| Compound | Space group | System | measured | Functional | Remark | V/N [A^3/atom] |
|---|---|---|---|---|---|---|
| cristobalite-type GeO<sub>2</sub> | P4<sub>1</sub>2<sub>1</sub>2, no. 92 | - | GeO2 (P42/mnm): volume = 9.26 Å³/atom (diffraction) | WC | - | 14.9 |
| WPd<sub>2</sub>Pt | I4/mmm, no. 139 | - | - | MACE-MPA-0 (machine-learned potential) | - | 15.3 |
| Nb<sub>4</sub>HgC<sub>2</sub>As | P-6m2, no. 187 | - | - | PET-OMAD-S (machine-learned potential) | - | 14.7 |
| AuBe5-type UNi<sub>5</sub> | - | +3% biaxial strain in the (111) plane | - | r²SCAN+SOC | - | 12.9 |
| CoPtNi2Al4 | P4mm | - | - | DFT (PBEsol) | - | 12.3 |
| Zr<sub>2</sub>V<sub>3</sub>Mo<sub>2</sub> | R-3m, no. 166 | - | - | DFT (PBEsol) | - | 15.8 |
| TaTi5 | P6/mmm | - | - | DFT (r2SCAN) | - | 17.2 |
| Ta<sub>3</sub>W<sub>2</sub>Nb<sub>3</sub> | Imm2, no. 44 | at 4 GPa | - | DFT (r2SCAN) | - | 17.1 |
| C<sub>5</sub>H<sub>4</sub>P<sub>2</sub>O<sub>3</sub>Se<sub>2</sub> | P-1, no. 2 | at 2 GPa | - | HSE06+D3 | - | 13.4 |
| Pt<sub>3</sub>TiTeSe<sub>7</sub> | Cm, no. 8 | - | - | rev-vdW-DF2 | - | 22.1 |
| Co<sub>5</sub>SnAs<sub>2</sub> | Immm, no. 71 | - | - | HSE12s | doubtful | 16.8 |
| Mg<sub>2</sub>RhAl<sub>3</sub> | R-3m, no. 166 | - | - | HSE03 | - | 16.7 |
| Mg<sub>4</sub>GaSn<sub>5</sub> | P4/mmm, no. 123 | +2% uniaxial strain along [110] | - | DFT (PBEsol) | - | 23.2 |
| B2 PtAl | - | - | - | SCAN | - | 13.9 |
| Sr<sub>2</sub>RhAl | R3m, no. 160 | - | - | MACE-MPA-0 (machine-learned potential) | - | 33.2 |
| CuNiSbS<sub>3</sub> | P2<sub>1</sub>2<sub>1</sub>2<sub>1</sub>, no. 19 | -0.5% biaxial strain in the (001) plane | - | SevenNet-l3i5+D3(BJ) (machine-learned potential) | doubtful: it relaxed to a cell whose proportions differ from the given one's by over 8% | 17.6 |